Calculated properties

Formula  Symmetry  Case  experimental value  Theory  Remark  Result
CoPd  P3m1  -  CoPd (Fm-3m): saturation moment per atom = 1.16 μB (extrapolated to 0 K and infinite field, magnetic induction)  DFT-PBEsol  -  magnetic moment per atom 1.0 μ_B/atom
Pt2Ni2CuRu3  I4mm  -  -  MS0  doubtful: it includes the strain energy of another functional's geometry  formation energy from the elements 0.1 eV atom⁻¹
KSbSeTe  R3m  -  -  DFT-r2SCAN  -  electron band mass 0.18 m_e
TiPd2Cu4  C2/m  -  -  DFT-r2SCAN  -  volume per atom 13 Å3/atom
hcp Ru  P63/mmc  under biaxial strain of -0.8% in the (0001) plane  unstrained Ru (P63/mmc): volume = 13.57 Å³/atom (diffraction)  SCAN  -  volume per atom 13 Å3/atom
Cs5AuO2Te  P4/mmm  -  -  MACE-MPA-0 (machine-learned potential)  -  volume per atom 40 Å3/atom
YSc2InN  P4/mmm  -  -  OFR2  -  DOS within ~0.2 eV of EF 0.472 states/eV per atom
MnSe  P63/mmc  -  MnSe (cubic, Fm-3m): formation enthalpy = -155.6 kJ/mol (298 K)  DFT-r2SCAN  not the ground state; doubtful: it relaxed to a cell whose proportions differ from the given one's by over 8%  formation energy from the elements -0.9 eV atom⁻¹